Calculations on a neutral Rb vacancy in Rb2KCu3As2 in R-3m (32-atom cell, from the pure elements) with PET-MAD-S 1.6 (machine-learned potential) yield a ΔEf of 1.06 eV. Calculations on a neutral Ni-on-Co antisite in NiCo2Te4 in I41/amd (28-atom cell, from the pure elements) with TM (remark: doubtful: it includes the strain energy of another functional's geometry) yield a ΔEf of -0.04 eV. Calculations on Li2MgZnN2(11-20) surface in R3m, #160 (3.5 Å thick layer) with r²SCAN+D4 yield an E_vac − E_CBM of 2.10 eV. With SevenNet-l3i5 (machine-learned potential), we obtain for Sc8AlIn3Se4 in R-3m, #166 an elastic stiffness coefficient c44 of 54.73 GPa, a Γ-point frequency of the computational cell's topmost phonon branch of 268.8 cm-1, a polycrystalline Poisson's ratio ν (Hill average) of 0.332, a longitudinal wave speed cL in a polycrystal of 4.923 km s⁻¹, a transverse sound velocity vt of the polycrystalline aggregate of 2.469 km s⁻¹ and a Debye temperature from elastic constants of 294.7 K. With GGA-PBEsol, we obtain for Zn on the Al site (site 2 of 2) in InAlO3 in R3, #146 (1 out of 8) a net spin magnetisation per cell of 1 μ_B and a maximum spin magnetic moment on a single atom of 0.120 μ_B. With HISS, we obtain for the (10-10) surface of MgLaCu2Ga2 in P-3m1 (11.0 Å film) a work function of 4.21 eV. Calculations on Pb4Cd2Te3Se3 in C2 with r²SCAN (remark: doubtful: the cell and its end members may not have kept one structure) yield an alloy formation enthalpy from the Immm parent compounds Pb2CdSe3 and Pb2CdTe3 of 13.22 meV atom⁻¹. Calculations on RuCo2Ni(11-20) surface in R3m, #160 (7.6 Å thick layer) with r²SCAN yield a magnetic moment per atom of 1.38 μ_B/atom. With GGA-PBEsol, we obtain for LaY5Ir2O14 in C2/m, #12 a magnetic moment per atom of 0.17 μ_B/atom. With HSE06@PBE, we obtain for the (001) surface of scheelite-type CaMoO4 in I41/a (5.7 Å film) a calculated minimum direct energy gap of 5.511 eV. Experiment gives bulk CaMoO4 (I41/a) a band gap of 4.76 eV (single crystal, optical absorption edge). With r²SCAN, we obtain for neutral interstitial Rh in La6RhZn2 in P-62m, #189 (supercell size: 27 atoms, reference: pure elements) a ΔEf of -1.45 eV. With WC, we obtain for Ca6Mg2N(111) surface in Fm-3m, #225 (17.7 Å thick layer) a near-Fermi-level density of states (DOS, window half-width ≈ 0.2 eV) of 0.899 states/eV per atom. With B3LYP, we obtain for Ga substituting for Ge in KGeCl3 in P21/m (1 in 6) a calculated widest gap in the density of states around EF of 2.117 eV, a calculated occupied-unoccupied gap of 2.117 eV, a net spin magnetisation per cell of 1 μ_B and a maximum spin magnetic moment on a single atom of 0.275 μ_B. With PBEsol+SOC, we obtain for a neutral In vacancy (site 1 of 2) in CaIn2SnO6 in R3 (30-atom cell) a net spin magnetisation per cell of 2.997 μ_B and a maximum absolute m_orb over all atomic sites of 0.002 μ_B. With LDA, we obtain for IrRhNi2Al4(110) surface in P4/mmm, #123 (6.2 Å thick layer) (remark: doubtful: it includes the strain energy of another functional's geometry) a specific surface energy of 2.21 J m-2. Calculations on Pb on the In site (6-fold site) in Pt2In3 in P-3m1, #164 (1 out of 18) with HSE06 yield a near-Fermi-level density of states (DOS, window half-width ≈ 0.4 eV) of 0.218 states/eV per atom. Calculations on FePt2(10-10) surface in P-62m, #189 (12.7 Å thick layer) with HSE06 yield a magnetic moment per atom of 1.41 μ_B/atom. With GGA-PBEsol, we obtain for As substituting for Si in Mg2SiO4 in Fd-3m (1 in 8) a substitutional energy of 6.04 eV. With r²SCAN, we obtain for BaCaPt(001) surface in P4/nmm, #129 (16.1 Å thick layer) a specific surface energy of 0.33 J m-2. Calculations on neutral interstitial H in Y3InO in P63/mmc, #194 (supercell size: 30 atoms, reference: pure elements) with r²SCAN yield a ΔEf of -0.99 eV. With HSE06, we obtain for Al substituting for Ta in beta-TaNO in P21/c (1 in 8) a unit cell dimension a of 5.016 angstrom, a lattice constant b of 4.897 angstrom, a c lattice constant of 5.247 angstrom, a mean dopant-site bond length (CN = 7) of 2.034 angstrom and a ΔV/V (per-atom volumes) of -0.153 %. Calculations on Nb on the Cd site in cinnabar CdTe in P3121, #152 (1 out of 12) with TASK (remark: doubtful) yield a net spin magnetisation per cell of 3 μ_B and a maximum spin magnetic moment on a single atom of 2.044 μ_B. Calculations on Ga7AlSb8 in R3m, #160 with HSE06 yield a calculated widest gap in the density of states around EF of 0.845 eV and a calculated occupied-unoccupied gap of 0.845 eV. Calculations on Ti6RuCu5 in Cmm2 with HSE06 yield a calculated electronic band gap of 0.00 eV.